DFT results

compound & space group & case & method & remark & result & observed \\
\hline
ZnO (zinc oxide) & - & ε_[11$\bar{2}$0] = -1.5%, uniaxial & PBE+D3 & without LO-TO splitting & top optical phonon 529 cm-1 & unstrained ZnO (P63mc): highest zone-centre phonon = 551.7 cm⁻¹ (single crystal, 10 K, inelastic neutron scattering) \\
θ-Al2O3 & C2/m & +4.5% uniaxial strain along [010] & GGA-PBE & - & mean electron mass 0.36 m_e & - \\
BaLaMn2O6 & P4/mmm & no spin & DFT-LDA & - & density of states within about 0.2 eV of the Fermi level 1.156 states/eV per atom & - \\
H$_4$CoO$_2$BrCl & Cm & ferromagnetic (110) planes stacked antiferromagnetically & LDA+U & - & calculated smallest direct gap 2.374 eV & - \\
tetragonal strontium titanate & - & (001) in-plane biaxial strain of -3% & GLLB-SC & - & mean electron mass 0.86 m_e & unstrained SrTiO3 (I4/mcm): electron mass = 1.5 m_e (single crystal, quantum oscillations) \\
Al$_2$GaSb$_3$ & Imm2 & ε_[010] = +1%, uniaxial & GGA-PBE & - & calculated band gap 0.63 eV & - \\
WTaS$_4$ & P$\bar{3}$m1 & - & PBE+D3(BJ) & - & energy of formation -1.04 eV/atom & - \\
ordered WS$_{0.75}$Se$_{1.25}$ & P3m1 & under biaxial strain of +2% in the (0001) plane, other dimensions fixed & r2SCAN+D3(BJ) & - & mean electron mass 0.40 m_e & - \\
Co$_4$Pd$_2$PtMn & Pmmm & - & MACE-MPA-0 (machine-learned potential) & - & energy of formation 0.02 eV/atom & - \\
GaWMg$_{14}$ & Amm2 & - & GGA-PBEsol & - & energy of formation 0.14 eV/atom & - \\
Pb2SSe & P4/mmm & - & r2SCAN meta-GGA & doubtful: it includes the strain energy of another functional's geometry & energy relative to the Pmm2 structure 0.03 meV/atom & - \\
tetragonal hafnium oxide & - & under 4 GPa & GGA-PBEsol & - & calculated band gap 4.54 eV & HfO2 (phase not stated) at ambient pressure: band gap = 5.8 eV (approximate) \\